Simulation summary

When ordered In0.25Ga0.75As (P-4m2) is calculated with DFT-PBEsol, the elastic stiffness constant C44 is 46.91 GPa, the Hill-averaged Poisson ratio is 0.260, the theoretical Vickers hardness (Hv, empirical model) is 5.558 GPa, the polycrystalline longitudinal sound velocity is 4.585 km/s, the speed of sound (shear waves, polycrystal) is 2.612 km/s and the θD from the mean sound velocity is 299.7 K.
When graphite (C) (P63/mmc) (+1.2% biaxial strain in the (0001) plane) is calculated with rev-vdW-DF2, the elastic stiffness constant C44 is 12.55 GPa, the energy difference ΔE with respect to the unstrained lattice is 8.757 meV/atom, the average of the two in-plane principal stresses (tension taken as positive) is 14.15 GPa and the Hill-averaged Poisson ratio is 0.172. When unstrained C (graphite, P63/mmc) is measured, the C44 is 3.84 GPa (inelastic neutron scattering) and the Poisson's ratio is 0.31 (polycrystal, 298 K, isotropic graphite, extrapolated to zero porosity).
When wurtzite cadmium sulfide (under 1.5 GPa) is calculated with PET-OMAD-S (machine-learned potential), the elastic stiffness constant C44 is 13.18 GPa, the Hill-averaged Poisson ratio is 0.394, the polycrystalline longitudinal sound velocity is 4.188 km/s, the speed of sound (shear waves, polycrystal) is 1.751 km/s and the θD from the mean sound velocity is 203.9 K. Experiment gives CdS (hexagonal, P63mc) at ambient pressure a C44 of 14.9 GPa (single crystal, 298 K) and a Poisson's ratio of 0.38 (293 K, polycrystal average from single-crystal data). Experiment gives CdS (hexagonal, point group 6mm, P63mc) at ambient pressure a longitudinal speed of sound of 4500 m/s (single crystal, extensional mode). Experiment gives CdS (wurtzite, P63mc) at ambient pressure a transverse speed of sound of 1.84 km/s and a Debye temperature of 215 K (calorimetric, low-temperature limit).
When AlB2-type yttrium diboride (under 8 GPa) is calculated with PET-OMAD-S (machine-learned potential), the elastic stiffness constant C44 is 169.0 GPa, the Hill-averaged Poisson ratio is 0.169, the polycrystalline longitudinal sound velocity is 8.389 km/s, the speed of sound (shear waves, polycrystal) is 5.296 km/s and the θD from the mean sound velocity is 773.5 K.
When Hf3Be (P6_3/mmc) is calculated with PET-OMAD-S (machine-learned potential), the elastic stiffness constant C44 is 45.42 GPa, the Γ-point frequency of the computational cell's topmost phonon branch is 353.6 cm-1, the mixing enthalpy (reference states: Be and Hf, both in space group P63/mmc) is 109.9 meV/atom, the Hill-averaged Poisson ratio is 0.337, the polycrystalline longitudinal sound velocity is 3.462 km/s and the speed of sound (shear waves, polycrystal) is 1.715 km/s.
When NbMo3N4 (P-6m2) is calculated with MACE-MPA-0 (machine-learned potential), the elastic stiffness constant C44 is 177.4 GPa, the Hill-averaged Poisson ratio is 0.288, the polycrystalline longitudinal sound velocity is 8.592 km/s, the speed of sound (shear waves, polycrystal) is 4.690 km/s and the θD from the mean sound velocity is 717.0 K.
We ran DFT-PBEsol on Heusler LiIrGa2 and found that its elastic stiffness constant C44 is 89.06 GPa and its Hill-averaged Poisson ratio is 0.359.
When TaVSi (P3m1) is calculated with PET-MAD-S 1.6 (machine-learned potential), the elastic stiffness constant C44 is 79.47 GPa, the Hill-averaged Poisson ratio is 0.403, the polycrystalline longitudinal sound velocity is 4.801 km/s, the speed of sound (shear waves, polycrystal) is 1.932 km/s and the θD from the mean sound velocity is 260.5 K.
We ran DFT-PBEsol on wulfenite (lead molybdate) (I4_1/a) and found that its elastic stiffness constant C44 is 25.86 GPa, its Γ-point frequency of the computational cell's topmost phonon branch is 860.4 cm-1, its Hill-averaged Poisson ratio is 0.341, its polycrystalline longitudinal sound velocity is 3.988 km/s, its speed of sound (shear waves, polycrystal) is 1.958 km/s and its θD from the mean sound velocity is 267.3 K. Experimentally, it has a C44 of 26.4 GPa (experiment of Gabrielyan 1975), a Poisson's ratio of 0.342 (298 K, Hill average from single-crystal elastic constants, ultrasonic pulse), a longitudinal speed of sound of 3.75 km/s, a transverse speed of sound of 1.899 km/s (298 K, Hill average from single-crystal elastic constants, ultrasonic pulse) and a Debye temperature of 190 K (scheelite, from elastic constants).
We ran PET-OMat-S (machine-learned potential) on RuTi2C2N (P-3m1) and found that its elastic stiffness constant C44 is 171.2 GPa, its Hill-averaged Poisson ratio is 0.303, its polycrystalline longitudinal sound velocity is 8.155 km/s, its speed of sound (shear waves, polycrystal) is 4.333 km/s and its θD from the mean sound velocity is 671.0 K.
We ran MACE-MPA-0 (machine-learned potential) on TiTaB2 (P4/mmm) (on the lattice of TiTaC2) and found that its elastic stiffness constant C44 is 110.9 GPa, its Hill-averaged Poisson ratio is 0.310, its polycrystalline longitudinal sound velocity is 8.060 km/s, its speed of sound (shear waves, polycrystal) is 4.228 km/s and its θD from the mean sound velocity is 639.4 K.
We ran PET-OMat-S (machine-learned potential) on TiNbN2 (P-6m2) and found that its elastic stiffness constant C44 is 154.6 GPa, its Hill-averaged Poisson ratio is 0.228, its polycrystalline longitudinal sound velocity is 8.905 km/s, its speed of sound (shear waves, polycrystal) is 5.285 km/s and its θD from the mean sound velocity is 795.9 K.
We ran DFT-PBEsol on face-centered cubic gold and found that its elastic stiffness constant C44 is 35.17 GPa, its speed of sound (shear waves, polycrystal) is 1.112 km/s and its θD from the mean sound velocity is 146.4 K. In the lab, it shows a C44 of 42 GPa (cubic, single crystal, 296.5 K), a transverse speed of sound of 1200 m/s, or 1.2 km/s (293 K, hard drawn) and a Debye temperature of 165 K (fcc, 0 K, calorimetric).
When rock-salt CaSe (Fm-3m) (at 1.5 GPa) is calculated with DFT-PBEsol, the elastic stiffness constant C44 is 27.58 GPa, the Hill-averaged Poisson ratio is 0.238, the polycrystalline longitudinal sound velocity is 5.178 km/s, the speed of sound (shear waves, polycrystal) is 3.036 km/s and the θD from the mean sound velocity is 344.9 K.
When B2 ScCd (Pm-3m) is calculated with DFT (LDA), the elastic stiffness constant C44 is 66.83 GPa, the Hill-averaged Poisson ratio is 0.312, the polycrystalline longitudinal sound velocity is 4.546 km/s, the speed of sound (shear waves, polycrystal) is 2.378 km/s and the θD from the mean sound velocity is 290.6 K.
We ran GFN1-xTB (tight binding) on Al3PAs2 (P3m1) and found that its elastic stiffness constant C44 is 26.39 GPa, its Hill-averaged Poisson ratio is 0.303, its theoretical Vickers hardness (Hv, empirical model) is 4.688 GPa, its polycrystalline longitudinal sound velocity is 5.708 km/s, its speed of sound (shear waves, polycrystal) is 3.037 km/s and its θD from the mean sound velocity is 363.2 K.
We ran DFT-PBEsol on chalcopyrite copper gallium diselenide and found that its elastic stiffness constant C44 is 42.09 GPa, its Hill-averaged Poisson ratio is 0.310, its polycrystalline longitudinal sound velocity is 4.458 km/s, its speed of sound (shear waves, polycrystal) is 2.339 km/s and its θD from the mean sound velocity is 280.0 K. As measured, it has a Debye temperature of 275 K (chalcopyrite).
We ran PET-OMAD-S (machine-learned potential) on PtS (P42/mmc) (at 7.5 GPa) and found that its elastic stiffness constant C44 is 26.45 GPa, its Hill-averaged Poisson ratio is 0.425, its polycrystalline longitudinal sound velocity is 4.375 km/s, its speed of sound (shear waves, polycrystal) is 1.576 km/s and its θD from the mean sound velocity is 206.2 K.
We ran PET-OMat-S (machine-learned potential) on GaBP2 (P3m1) and found that its elastic stiffness constant C44 is 68.47 GPa, its Hill-averaged Poisson ratio is 0.208, its theoretical Vickers hardness (Hv, empirical model) is 11.16 GPa, its polycrystalline longitudinal sound velocity is 7.370 km/s, its speed of sound (shear waves, polycrystal) is 4.474 km/s and its θD from the mean sound velocity is 583.9 K.
We ran PET-OMAD-S (machine-learned potential) on In3P2As (I-4m2) and found that its elastic stiffness constant C44 is 39.21 GPa, its Hill-averaged Poisson ratio is 0.295, its theoretical Vickers hardness (Hv, empirical model) is 4.397 GPa, its polycrystalline longitudinal sound velocity is 4.451 km/s, its speed of sound (shear waves, polycrystal) is 2.399 km/s and its θD from the mean sound velocity is 268.0 K.
When fluorite-type AuGa2 is calculated with RPBE, the elastic stiffness constant C44 is 21.17 GPa, the Hill-averaged Poisson ratio is 0.379, the polycrystalline longitudinal sound velocity is 2.994 km/s, the speed of sound (shear waves, polycrystal) is 1.323 km/s and the θD from the mean sound velocity is 162.1 K. As measured, it has a Debye temperature of 192 K (calorimetric, specific heat at 1.4-4.2 K).
When fcc palladium is calculated with DFT (LDA), the elastic stiffness constant C44 is 84.63 GPa, the Hill-averaged Poisson ratio is 0.388, the polycrystalline longitudinal sound velocity is 4.932 km/s, the speed of sound (shear waves, polycrystal) is 2.107 km/s and the θD from the mean sound velocity is 293.1 K. In the lab, it shows a C44 of 72 GPa (cubic, single crystal, 298 K, adiabatic), a Poisson's ratio of 0.39 (fcc), a longitudinal speed of sound of 4540 m/s (fcc, 293 K), a transverse speed of sound of 1900 m/s, or 1.9 km/s (fcc) and a Debye temperature of 274 K (low-temperature value).
We ran PET-OMAD-S (machine-learned potential) on ordered Cd0.5Zn0.5Se (P-4m2) and found that its elastic stiffness constant C44 is 29.14 GPa, its Hill-averaged Poisson ratio is 0.332, its polycrystalline longitudinal sound velocity is 3.898 km/s, its speed of sound (shear waves, polycrystal) is 1.955 km/s and its θD from the mean sound velocity is 222.9 K.
We ran DFT-PBEsol on HgAs2O6 (P-31m) and found that its elastic stiffness constant C44 is 17.42 GPa, its Hill-averaged Poisson ratio is 0.362, its polycrystalline longitudinal sound velocity is 5.243 km/s, its speed of sound (shear waves, polycrystal) is 2.437 km/s and its θD from the mean sound velocity is 360.9 K.
We ran DFT-PBEsol on rock salt niobium carbide and found that its elastic stiffness constant C44 is 181.7 GPa, its Hill-averaged Poisson ratio is 0.219, its polycrystalline longitudinal sound velocity is 8.836 km/s, its speed of sound (shear waves, polycrystal) is 5.299 km/s and its θD from the mean sound velocity is 784.8 K. Measurements on it find a C44 of 150 GPa (rock salt, single crystal), a Poisson's ratio of 0.22 (cubic, 293 K) and a Debye temperature of 742 K (from elastic constants, per gram-atom of alloy).
When α-germanium telluride (-2% biaxial strain parallel to (0001)) is calculated with DFT-PBEsol, the elastic stiffness constant C44 is 47.60 GPa, the energy difference ΔE with respect to the unstrained lattice is 6.987 meV/atom, the average of the two in-plane principal stresses (tension taken as positive) is -2.167 GPa, the Hill-averaged Poisson ratio is 0.199, the polycrystalline longitudinal sound velocity is 3.754 km/s and the speed of sound (shear waves, polycrystal) is 2.302 km/s. Experimentally, unstrained GeTe (R3m) has a longitudinal speed of sound of 3437 m/s. Experimentally, unstrained GeTe (rhombohedral, R3m) has a Poisson's ratio of 0.25 (ceramic, 300 K, derived from ultrasonic sound velocities) and a transverse speed of sound of 1.959 km/s (ceramic, 300 K, ultrasonic flaw detector).
We ran PET-OMat-S (machine-learned potential) on RuIrCuPt (P4mm) and found that its elastic stiffness constant C44 is 122.3 GPa, its Hill-averaged Poisson ratio is 0.284, its polycrystalline longitudinal sound velocity is 4.871 km/s, its speed of sound (shear waves, polycrystal) is 2.677 km/s and its θD from the mean sound velocity is 368.4 K.
We ran PET-OMAD-S (machine-learned potential) on TaWMoP3 (P-6) and found that its elastic stiffness constant C44 is 184.2 GPa, its Hill-averaged Poisson ratio is 0.277, its polycrystalline longitudinal sound velocity is 5.935 km/s, its speed of sound (shear waves, polycrystal) is 3.298 km/s and its θD from the mean sound velocity is 447.8 K.
When IrAgCu2 (P3m1) is calculated with PET-OMAD-S (machine-learned potential), the elastic stiffness constant C44 is 45.39 GPa, the Hill-averaged Poisson ratio is 0.344, the polycrystalline longitudinal sound velocity is 4.520 km/s, the speed of sound (shear waves, polycrystal) is 2.202 km/s and the θD from the mean sound velocity is 309.2 K.
We ran DFT (LDA) on platinum (Pt) (Fm-3m) and found that its elastic stiffness constant C44 is 95.56 GPa, its unscreened plasma energy averaged over polarisation directions is 9.107 eV, its ρ × λ (directional average) is 3.367 10⁻¹⁶ Ω m², its Hill-averaged Poisson ratio is 0.392, its polycrystalline longitudinal sound velocity is 4.291 km/s and its speed of sound (shear waves, polycrystal) is 1.812 km/s. When Pt (Fm-3m) is measured, the C44 is 76.5 GPa (fcc), the plasma energy is 5.15 eV (fcc, optical), the Poisson's ratio is 0.39 (fcc, 293 K), the longitudinal speed of sound is 3.96 km/s (298 K) and the transverse speed of sound is 1.67 km/s (polycrystal, 293 K).
We ran DFT-PBEsol on SiSn (P-6m2) and found that its elastic stiffness constant C44 is 27.37 GPa, its Hill-averaged Poisson ratio is 0.249, its theoretical Vickers hardness (Hv, empirical model) is 5.609 GPa, its polycrystalline longitudinal sound velocity is 4.948 km/s, its speed of sound (shear waves, polycrystal) is 2.860 km/s and its θD from the mean sound velocity is 315.7 K.
When fluorite-type lanthanum dihydride (Fm-3m) is calculated with DFT-PBE, the elastic stiffness constant C44 is 48.52 GPa, the Hill-averaged Poisson ratio is 0.287, the polycrystalline longitudinal sound velocity is 4.682 km/s, the speed of sound (shear waves, polycrystal) is 2.560 km/s and the θD from the mean sound velocity is 343.9 K. Experiment gives it a Debye temperature of 243 K.